Ti₃AlC₂ in P6₃/mmc, #194 ((0001) biaxial strain, ε = -1%) was studied in PET-MAD-S 1.6 (machine-learned potential), where its volume equals 12.6 Å³/atom.

Experiment gives unstrained InP (F-43m) a volume of 25.41 Å³/atom (diffraction). InP ((001) biaxial strain, ε = -2%) was studied in DFT-PBEsol, where its volume equals 24.8 Å³/atom.

Within DFT-PBEsol, TaWTiN₃ in P6̄2c, #190 is found to have a volume of 10.5 Å³/atom.

Within PET-OMAD-S+D3(BJ) (machine-learned potential), ordered W₀.₅Mo₀.₅Se₂ in P6̄m2, #187 ((0001) biaxial strain, ε = +2.4%) is found to have a volume of 19.4 Å³/atom.

Ca₃AsSb in Pmm2, #25 was studied in vdW-DF-cx, where its volume equals 35.5 Å³/atom.

Hf₄TaC₅ in R3̄m, #166 ((101̄0) biaxial strain, ε = +2%) was studied in PET-OMAD-S (machine-learned potential), where its volume equals 12.3 Å³/atom.

Within PET-OMat-S (machine-learned potential), Ni₂W₃ in Immm, #71 is found to have a volume of 14.1 Å³/atom.

ordered Mg₀.₄Zn₀.₆O in Cm, #8 ((001) biaxial strain, ε = +1.2%) was studied in MACE-MPA-0 (machine-learned potential), where its volume equals 12.4 Å³/atom.

ordered Au₃Sn₀.₅Ge₀.₅ in Pmm2, #25 was studied in DFT-PBE, where its volume equals 19.0 Å³/atom.

ordered In₀.₂₅Sc₀.₃₇₅Al₀.₃₇₅N in Pm, #6 was studied in PET-OMat-S (machine-learned potential), where its volume equals 13.3 Å³/atom.

Within PET-OMat-S (machine-learned potential), Ta2MoCN2 in Amm2 is found to have a volume of 11.4 Å³/atom.

Within GFN1-xTB (tight binding), ordered Ge₀.₂₅Si₀.₇₅C in Pmm2, #25 ((001) biaxial strain, ε = -2%) (remark: doubtful: it relaxed to a cell whose proportions differ from the given one's by over 8%) is found to have a volume of 11.9 Å³/atom.

Experiment gives HfO2 (P21/c) a volume of 11.53 Å³/atom (diffraction). Within SevenNet-l3i5 (machine-learned potential), anatase HfO₂ is found to have a volume of 14.2 Å³/atom.

In the lab, YAl2Si2 (P-3m1) shows a volume of 20.06 Å³/atom (diffraction). YAl₂Si₂ in P3̄m1, #164 was studied in DFT (LDA), where its volume equals 19.0 Å³/atom.

Within PET-OMat-S (machine-learned potential), SnSi3Ge4 in P3m1 is found to have a volume of 23.9 Å³/atom.

Fe₂Co₂N in P4/mmm, #123 ((001) biaxial strain, ε = +0.8%) was studied in MACE-MPA-0 (machine-learned potential), where its volume equals 10.6 Å³/atom.